DFT results

1. rhombohedral BaCu2Ni in R3m, #160, biaxially strained by -1% in the (0001) plane: LDA DOS within ~0.2 eV of EF 0.563 states/eV per atom, ⟨vF⟩ 4.818 10⁵ m/s
2. 2H-NbS2 in P63/mmc, +2.25% biaxial strain in the (0001) plane, other dimensions held: GFN1-xTB (tight binding) (remark: doubtful: it relaxed to a cell whose proportions differ from the given one's by over 8%) calculated VBM–CBM gap 0.0 eV; vs lab value: unstrained NbS2 (2H, P63/mmc): band gap 0 eV (a metal, no gap)
3. monoclinic CaORu2S5 in Cm, #8, +1% uniaxial deformation along [100]: PBEsol DOS within ~0.2 eV of EF 0.364 states/eV per atom, elastic strain energy 0.426 meV per atom, uniaxial stress (tension positive) 0.927 GPa
4. tetragonal Co2La3O7 in I4/mmm, #139: r2SCAN+rVV10 (remark: doubtful) formation energy per atom -2.8 eV/atom
5. monoclinic Ca2O8Sn3 in C2/m, #12: SevenNet-l3i5 (machine-learned potential) volume 14 Å³ per atom
6. cubic HgSe2 in Fm-3m, #225, with the lattice vectors of ZnSe2: LDA DOS within ~0.2 eV of EF 0.668 states/eV per atom, ⟨vF⟩ 7.256 10⁵ m/s
7. trigonal Mo2Se3Te in P3m1, #156: r2SCAN+rVV10 volume 22 Å³ per atom
8. trigonal S3TeTi2 in P3m1, #156, under 2 GPa pressure: rVV10 DOS within ~0.2 eV of EF 0.389 states/eV per atom
9. trigonal Cd2Hg2STe3 in P3m1, #156, biaxially strained by -1% in the (0001) plane: PBEsol volume 32 Å³ per atom
10. tetragonal BaCaO6Zr2 in P4/mmm, #123, with the lattice vectors of BaCaTi2O6: G0W0+BSE real part of the complex refractive index at 589 nm with excitonic effects 2.086
11. tetragonal BaFe2O6Sr in P4/mmm, #123, FM configuration: PBEsol unit cell dimension a 3.850 angstrom, c lattice constant 7.687 angstrom, theoretical density 6.306 g/cm^3, mean NN distance 2.072 angstrom
12. orthorhombic Au2Pt3Ti in Cmmm, #65: PBEsol wavenumber of the lowest-lying optical phonon at the Brillouin zone centre (negative if imaginary) 84.49 1/cm
13. monoclinic Fe2MnNi8 in C2/m, #12, +3.6% uniaxial deformation along [100]: PBEsol volume 11 Å³ per atom
14. NbTa7 in P4/mmm: GAM volume 18 Å³ per atom
15. Br3In2P3Si2, 2D sheet: mTASK (remark: doubtful) VBM depth below vacuum 6.0 eV
16. CsRbNa2Cd2O4 in C2, +2.4% biaxial strain in the (001) plane: r2SCAN volume 19 Å³ per atom
17. CdCu8 in I4/mmm: MS-B86bl (remark: doubtful: it includes the strain energy of another functional's geometry) formation energy per atom 0.0 eV/atom
18. monoclinic Ag2S3SeSnSr in P2, #3: SevenNet-0 (machine-learned potential) formation energy per atom -0.7 eV/atom
19. rhombohedral NiS6Ti3 in R-3, #148, biaxially strained by +1.6% in the (0001) plane: PBEsol volume 16 Å³ per atom; vs lab value: unstrained NiS6Ti3 (R-3): volume 16.95 Å³/atom (diffraction)
20. MgAu2SnS4 in P-42m: r2SCAN formation energy per atom -0.5 eV/atom
21. nickeline (nickel arsenide), biaxially strained by +2.25% in the (0001) plane: WC DOS within ~0.2 eV of EF 0.640 states/eV per atom, ⟨vF⟩ 5.093 10⁵ m/s
22. tetragonal Ni8Ti3Zr5 in I4/mmm, #139: PBEsol calculated VBM–CBM gap 0.0 eV
23. triclinic C20H16Br2 in P-1, #2, under 6 GPa pressure: LDA directionally averaged hole effective mass (harmonic mean) 1.703 m0
24. GaBr2 in C2/m: rev-vdW-DF2 directionally averaged hole effective mass (harmonic mean) 0.974 m0, median optical transition energy 5.966 eV